First-principles data

compound  symmetry  case  functional  net spin moment [Bohr magnetons per atom]  observed
Mn2Au5O6  P-31m  -  DFT (r2SCAN)  0.00  -
trigonal Cu2ZnSnO4  P-3m1, No. 164  -  AM05  0.00  -
trigonal Gd2Rh12Sb7  P-3, No. 147  -  PBE+U  0.69  -
GeNi2O4  I-42m  -  AM05  0.57  -
Sb2Fe2Ga2O9  Pbam  -  DFT (r2SCAN)  0.00  -
trigonal RuRhCo2  P3m1, No. 156  +0.75% biaxial strain parallel to (0001)  rSCAN  0.90  -
orthorhombic FeNiB  Fmmm, No. 69  ε_biax = -3% in the (010) plane, all other strains zero  DFT (LDA)  0.60  -
orthorhombic MnGe3S2Se2  Imm2, No. 44  -  DFT-PBEsol  0.62  -
Mn2STe  R-3m  -  WC  0.00  -
tetragonal NaGdGa6  P4/mmm, No. 123  -1.5% biaxial strain parallel to (110)  DFT-PBE  0.88  -
rhombohedral Ta4Mo2RuCo  R-3m, No. 166  -  DFT-PBEsol  0.15  -
orthorhombic Rb3NiSn4  Pmmn, No. 59  -  DFT-PBE  0.00  -
orthorhombic Cd2MnO4  Fmmm, No. 69  cell parameters taken from Pb2MnO4  DFT-PBE  0.00  -
Rb2NaFe2F7  I4/mmm  -  PBE+U  0.00  -
hexagonal Laves phase HfFe2  -  -  DFT (LDA)  0.90  HfFe2 (Fd-3m): net moment 1.12 μB/atom (at 4.2 K)
triclinic K4Mn3O6  P-1, No. 2  -  PBE+U  0.00  -